## TiLi2F6 in P-31m, trigonal
SCAN results
volume: 9.9 Å³ per atom
lab value: TiLi2F6 (P42/mnm): volume 10.64 Å³/atom (diffraction)

## CuCa2O3 in Immm, orthorhombic, -1% [100] uniaxial strain
mTASK results
density of states within about 0.2 eV of the Fermi level: 0.106 states/eV per atom

## SnSi3 in P-3m1, +3% uniaxial strain along [0001]
GFN1-xTB (tight binding) results
volume: 24.4 Å³ per atom

## InNiCoHf in I-4m2, tetragonal
BEEF-vdW results
density of states within about 0.4 eV of the Fermi level: 0.739 states/eV per atom
spin polarisation near the Fermi level: -14.74 %
largest spin moment on one atom: 0.871 μB

## Mg2HgCd2S5 in R3m, rhombohedral
GAM results
energy of formation: -0.63 eV per atom

## ordered Ba0.5Sr0.5Cu in P4/mmm, tetragonal
PBEsol results
resistivity at 300 K: 33.6 μΩ cm

## CsPbTlCl6 in P312, -1% biaxial strain in the (11-20) plane
LDA results
remark: doubtful: it relaxed to a cell whose proportions differ from the given one's by over 8%
energy relative to the unstrained cell: 0.079 meV/atom
mean in-plane stress, positive in tension: -0.033 GPa

## ordered Mg0.5Zn0.5S in Pna21, orthorhombic
HSE06 results
energy of formation: -1.27 eV per atom